When Li2Hg2PSb [R3m, No. 160] (ε_[1-100] = -1.5%, uniaxial) is calculated with LDA (remark: without LO-TO splitting), the highest zone-center phonon is 329 cm-1.
We ran CHGNet 0.3.0 (machine-learned potential) on germanium(IV) sulfide (GeS2) [P3_121, No. 152] (ε_biax = -1.5% in the (0001) plane) (remark: without LO-TO splitting) and found that its highest zone-center phonon is 316 cm-1.
We ran PET-MAD-S 1.6 (machine-learned potential) on K2Na2SeTe [P4mm, No. 99] (remark: without LO-TO splitting) and found that its highest zone-center phonon is 207 cm-1.
When Mg2Cd2S3Se [R3m] is calculated with PBEsol (remark: without LO-TO splitting), the highest zone-center phonon is 365 cm-1.
We ran r2SCAN on Pt3Ag2Cu [P-3m1, No. 164] (remark: without LO-TO splitting) and found that its highest zone-center phonon is 236 cm-1.
We ran HSE06+D3(BJ) on lead(IV) chloride (PbCl4) [C2/c, No. 15] (pressure: 4.5 GPa) (remark: without LO-TO splitting) and found that its highest zone-center phonon is 371 cm-1.
We ran PBEsol on GaAl3AsSb3 [P3m1, No. 156] (ε_[0001] = +2.4%, uniaxial) (remark: without LO-TO splitting) and found that its highest zone-center phonon is 335 cm-1.
We ran PET-MAD-S 1.6 (machine-learned potential) on Ag2PbSnS2Se2 [C2, No. 5] (remark: without LO-TO splitting) and found that its highest zone-center phonon is 318 cm-1.
We ran PBEsol on ZrRuRhGa [F-43m, No. 216] (+3.38% shear, axes [110] and [001]) (remark: without LO-TO splitting) and found that its highest zone-center phonon is 221 cm-1.
When SrPdAg4 [P-6m2] (-3% biaxial strain in the (10-10) plane) is calculated with r2SCAN (remark: without LO-TO splitting), the highest zone-center phonon is 217 cm-1.
Measurements on CaSi (Cmcm) find a highest zone-centre phonon of 355.9 cm⁻¹ (film, micro-Raman at room temperature). When CrB-type calcium monosilicide (ε_[100] = -2%, uniaxial) is calculated with r2SCAN (remark: without LO-TO splitting), the highest zone-center phonon is 377 cm-1.
We ran PET-MAD-S 1.6+D3(BJ) (machine-learned potential) on YTeBr [Pmmn, No. 59] (+2% equibiaxial strain in (001), other strain components zero) (remark: without LO-TO splitting) and found that its highest zone-center phonon is 189 cm-1.
When mercury(II) oxide (HgO) [P3_221, No. 154] (ε_[0001] = +1.6%, uniaxial) is calculated with r2SCAN+D3(BJ) (remark: without LO-TO splitting), the highest zone-center phonon is 598 cm-1.
We ran N12 on Rh2PtAl [P4/mmm, No. 123] (remark: without LO-TO splitting) and found that its highest zone-center phonon is 260 cm-1.
We ran PET-OMat-S (machine-learned potential) on Sr3MgIn2 [P4/mmm, No. 123] (remark: without LO-TO splitting) and found that its highest zone-center phonon is 156 cm-1.
We ran HSE06 on Y2PtAu [P4/mmm, No. 123] (remark: without LO-TO splitting) and found that its highest zone-center phonon is 191 cm-1.
When Ba3CaSe4 [P4/mmm] is calculated with PET-OMat-S (machine-learned potential) (remark: without LO-TO splitting), the highest zone-center phonon is 182 cm-1.
We ran HISS on FeCoNi2 [P4/mmm, No. 123] (remark: doubtful: it relaxed to a cell whose proportions differ from the given one's by over 8%; without LO-TO splitting) and found that its highest zone-center phonon is 301 cm-1.
When MgNiO2 [I4_1/amd, No. 141] (ε_biax = +2% in the (001) plane) is calculated with HSE06 (remark: not the ground state; without LO-TO splitting), the highest zone-center phonon is 537 cm-1.
When NiCo [Pm-3m, No. 221] is calculated with PET-OMat-S (machine-learned potential) (remark: without LO-TO splitting), the highest zone-center phonon is 230 cm-1.
When KAgH2 [C2/m] is calculated with vdW-DF-cx (remark: without LO-TO splitting), the highest zone-center phonon is 1198 cm-1.
We ran PET-MAD-S 1.6 (machine-learned potential) on Ga4AlPSb4 [R3m, No. 160] (remark: without LO-TO splitting) and found that its highest zone-center phonon is 350 cm-1.
We ran MACE-MPA-0 (machine-learned potential) on In3AlPAs3 [R3m, No. 160] (ε_[1-100] = -3%, uniaxial) (remark: without LO-TO splitting) and found that its highest zone-center phonon is 334 cm-1.
When Mg5HgS2Se2Te2 [P1, No. 1] is calculated with r2SCAN (remark: without LO-TO splitting), the highest zone-center phonon is 341 cm-1.
When 2H-YCuO2 [P63/mmc] is calculated with r2SCAN (remark: without LO-TO splitting), the highest zone-center phonon is 733 cm-1.
When PdNi2AgSn2 [Cmmm, No. 65] (ε_biax = +2.4% in the (100) plane) is calculated with HSE06 (remark: without LO-TO splitting), the highest zone-center phonon is 224 cm-1.
We ran HSE06 on HgGa4P4Se [R3m, No. 160] (ε_biax = -0.75% in the (0001) plane) (remark: without LO-TO splitting) and found that its highest zone-center phonon is 384 cm-1.
We ran PET-MAD-S 1.6 (machine-learned potential) on Ti5AgAl4 [P4/mmm, No. 123] (remark: without LO-TO splitting) and found that its highest zone-center phonon is 331 cm-1.
In experiments on unstrained Si (4-layer polytype, P63/mmc), the highest zone-centre phonon is 516 cm⁻¹ (powder, Raman at room temperature). We ran PBEsol on lonsdaleite silicon (+3% shear, axes [1-100] and [0001]) (remark: without LO-TO splitting) and found that its highest zone-center phonon is 505 cm-1.
When YRhC2 [Amm2, No. 38] (ε_[010] = +2%, uniaxial) is calculated with r2SCAN (remark: without LO-TO splitting), the highest zone-center phonon is 1412 cm-1.
We ran MACE-MPA-0 (machine-learned potential) on MgPb3Se3Te [R3m] (remark: without LO-TO splitting) and found that its highest zone-center phonon is 242 cm-1.
When Pb3CdTe4 [P4/mmm] is calculated with PBEsol (remark: without LO-TO splitting), the highest zone-center phonon is 119 cm-1.